At the DFT-PBEsol level, the (110) surface of Rb4HCl3 (space group P4/mmm) (16.1 Å film) shows an electron affinity of 0.94 eV. At the DFT-PBE level, the neutral V_{Cl} defect (next to 3 Y) in a sheet of YZrCl2 (36-atom simulation cell) (remark: doubtful) shows an electronic DOS in a window of about ±0.4 eV centered on the Fermi energy of 0.629 states/eV per atom. According to DFT-PBE, xenotime-type ScPO4 has an average volume per atom of 10.8 Å^3/atom. Measurements on it find a volume of 10.50 Å³/atom (diffraction). According to r²SCAN+D3(BJ)-ATM, a sheet of BiSbS3 (space group P21/m) (1 layer) has an IP of 6.10 eV. According to MACE-MPA-0 (machine-learned potential), otavite (CdCO3) (space group R-3c) has an average volume per atom of 12.0 Å^3/atom. Measurements on it find a volume of 11.39 Å³/atom (diffraction). According to DFT-PBEsol, CoNiCu2Al6 (space group P3m1) has an electronic DOS in a window of about ±0.2 eV centered on the Fermi energy of 0.227 states/eV per atom, a Voigt–Reuss–Hill shear modulus of 88.42 GPa, an E_VRH of 216.7 GPa, a C11 of 244.9 GPa, a C12 of 87.62 GPa and a C13 of 55.80 GPa. According to DFT-PBEsol, Al4P2AsSb (space group Pmm2) has a longitudinal wave speed c_L in a polycrystal of 6.146 km s⁻¹, a polycrystalline transverse sound velocity of 3.434 km s⁻¹ and a Debye temperature (elastic) of 400.3 K. At the DFT (LDA) level, Sn2Si6C7Ge (space group P3m1) shows an electronic DOS in a window of about ±0.4 eV centered on the Fermi energy of 0.110 states/eV per atom. At the SCAN level, Ti3Co3SiGe2 (space group P-6) (remark: doubtful: it includes the strain energy of another functional's geometry) shows a ΔH_f of -0.67 eV atom⁻¹. According to DFT-PBE, the (11-20) surface of AuFeSe2 (space group R3m) (8.2 Å film) (remark: doubtful: the cells may differ in a second way, such as a distortion that only some of them made, so their differences needn't come from the stated change) has a surface energy per unit area of -0.01 J m⁻². According to rSCAN, the Sc_{Zr} defect in Zr2CSn MAX phase (25% Sc doping) has an electronic DOS in a window of about ±0.4 eV centered on the Fermi energy of 0.352 states/eV per atom. At the PET-OMAD-S (machine-learned potential) level, β-brass (CuZn) (space group Pm-3m) shows an average volume per atom of 12.3 Å^3/atom. In experiments on it, the volume is 12.77 Å³/atom (diffraction).